{"formula": "polar orthorhombic HfO2", "sg": "Pca2_1", "experiment": "HfO2 (phase not stated): density 10.01 g/cm³", "xc": "r2SCAN meta-GGA", "lattice parameter a [angstrom]": 5.247, "cell parameter along the b axis [angstrom]": 5.030, "c [angstrom]": 5.059, "ρ_calc [g/cc]": 10.47, "mean nearest-neighbor separation [angstrom]": 2.060, "minimum first-shell coordination distance d_min of O [angstrom]": 2.032}
{"formula": "SnPd5", "sg": "C2/m", "xc": "HSE06 hybrid DFT", "lowest q = 0 optical phonon frequency ν_opt (minus sign if imaginary) [1/cm]": 76.75}
{"formula": "Al3PAs2", "sg": "I-4m2", "case": "(110) in-plane biaxial strain of +1.6%", "xc": "r2SCAN meta-GGA", "calculated electronic band gap [eV]": 1.6}
{"formula": "Ni2B", "sg": "I4/mcm", "xc": "r2SCAN meta-GGA", "remark": "without LO-TO splitting", "maximum zone-center phonon frequency (no LO-TO splitting) [1/cm]": 497}
{"formula": "ordered RbSe0.75S0.25", "sg": "P3m1", "xc": "HSE06 hybrid DFT", "calculated electronic band gap [eV]": 2.2}
{"formula": "GaIn6P4As3", "sg": "R3m", "xc": "GGA-PBEsol", "remark": "doubtful: the gap is so narrow that the bands may be crossed or inverted", "calculated electronic band gap [eV]": 0.0}
{"formula": "A15 GaV3", "case": "(001) in-plane biaxial strain of -3%", "experiment": "unstrained GaV3 (Pm-3n): band gap 0 eV (a metal, no gap)", "xc": "HSE06 hybrid DFT", "calculated electronic band gap [eV]": 0.0}
{"formula": "Sr2TeH2", "sg": "I4/mmm", "xc": "MS2", "calculated Eg^dir [eV]": 2.201}